DFT results

According to PET-OMat-S (machine-learned potential), Ti3NbN4 (R-3m) (ε_biax = +4.5% in the (0001) plane) has a strain energy of 48.05 meV atom⁻¹ and an average in-plane normal stress (+ tensile, − compressive) of 17.09 GPa.
At the PBE+U level, TlAu2CrF6 (Fm-3m) shows an E_form of -1.6 eV per atom.
At the r2SCAN meta-GGA level, NbSiC2 (P3m1) shows a N(E) within ~0.2 eV of EF of 0.331 states/eV per atom.
At the PET-OMat-S (machine-learned potential) level, Cs2LiBiCl6 (P4/mmm) (remark: without LO-TO splitting) shows a highest Γ-point phonon frequency of 244 cm⁻¹.
At the PBE+D3(BJ) level, Cd2I3Cl (R-3m) (-0.8% biaxial strain in the (0001) plane) shows a wavenumber of the lowest-lying optical phonon at the Brillouin zone centre (negative if imaginary) of 37.38 cm⁻¹, a relative permittivity εr (electronic contribution, averaged over directions) of 4.787 and a n∞ (orientational average) of 2.188.
At the DFT (PBE) level, Zn4Sn2SiGeN8 (P1) (ε_biax = -2% in the (001) plane) shows a longest center-to-vertex distance in the Zn coordination polyhedron of 2.129 angstrom and a strain along the (001) plane normal of 1.590 %.
At the r2SCAN meta-GGA level, Sn7Ge (Cm) shows an E_form of 0.0 eV per atom.
According to SevenNet-0 (machine-learned potential), Ni3ZnC (Pm-3m) has a cell volume per atom of 11 Å^3/atom.
At the PBE+D3(BJ) level, Bi4Sb2Te5Se (P3m1) (ε_biax = +1% in the (0001) plane) shows a cell volume per atom of 32 Å^3/atom.
According to DFT (PBE), a 2D form of HfSnSe2Te2 (uniaxial strain εyy = +4%, y in-plane and ⊥ shortest lattice vector) has an a-axis lattice constant of 3.854 angstrom, a cell parameter along the b axis of 7.305 angstrom, an avg. NN distance rNN of 2.735 angstrom, a vertical distance between the top and bottom atoms of 3.496 angstrom, a minimum distance from Se to its nearest neighbors of 2.577 angstrom and a longest center-to-vertex distance in the Se coordination polyhedron of 3.519 angstrom.
According to DFT (PBEsol), In2GaAlS6 (R3) has an electron effective mass of 0.11 mₑ.
According to r2SCAN meta-GGA, AgMgN (P63/mmc) has a cell volume per atom of 14 Å^3/atom.
According to rigid-ion Morse (force field), fluorite-type tin dioxide (with the lattice vectors of ZrO2) has a bulk modulus B of 219 GPa. In the lab, unstrained SnO2 (P42/mnm) shows a bulk modulus of 203 GPa (polycrystal, ultrasonic).
At the SevenNet-l3i5 (machine-learned potential) level, BaSr2Ti3O9 (P-3m1) ((0001)-plane biaxial strain: +2.25%, cell clamped out of plane) shows a strain energy of 15.12 meV atom⁻¹ and an average in-plane normal stress (+ tensile, − compressive) of 8.204 GPa.
According to non-SCC DFTB (tight binding), α-quartz silica (P3221) ((0001)-plane biaxial strain: +2.4%, cell clamped out of plane) has a strain energy of 3.235 meV atom⁻¹ and an average in-plane normal stress (+ tensile, − compressive) of 1.668 GPa.
According to DFT (PBE), Hf2VSnSe8 (P-3m1) has a net spin moment of 0.1 Bohr magnetons per atom.
According to DFT (PBEsol), Tl3TaSe4 (thallium tantalum selenide) (I-43m) (with the lattice vectors of Tl3VSe4) has an εs of 19.
At the DFT (PBEsol) level, CdZnSe2 (P63mc) (ε_biax = -3% in the (0001) plane) (remark: without LO-TO splitting) shows a highest Γ-point phonon frequency of 242 cm⁻¹.
According to revPBE+D3(BJ), BaB6 (barium hexaboride) (Pm-3m) has a wavenumber of the lowest-lying optical phonon at the Brillouin zone centre (negative if imaginary) of 200.3 cm⁻¹.
According to DFT (PBE), Fe3CdSn (R3m) (ε_biax = -0.75% in the (0001) plane) has a cell volume per atom of 16 Å^3/atom.
According to SevenNet-0 (machine-learned potential), CaIn2BiP (P63mc) has a cell volume per atom of 30 Å^3/atom.
According to DFT (PBE), Sr2AlTaO6 (strontium aluminum tantalate) (P4/mmm) (remark: doubtful: it includes the strain energy of another functional's geometry) has an E_form of -3.0 eV per atom.
According to PET-MAD-S 1.6 (machine-learned potential), cubic Ba2BiTaO6 (Fm-3m) has a GH of 61.44 GPa, a Young's modulus (Voigt–Reuss–Hill average) of 159.3 GPa, an elastic tensor component C11 of 272.2 GPa, an elastic tensor component C12 of 59.68 GPa, an elastic tensor component C44 of 41.86 GPa and a Poisson's ratio (Voigt–Reuss–Hill average) of 0.297.
At the r2SCAN0 level, YTaO4 (P-4m2) (at 12 GPa) shows a theoretical band gap Eg of 4.8 eV. Experiment gives YTaO4 (phase not stated) at ambient pressure an optical gap of 5.1 eV (absorbance spectrum).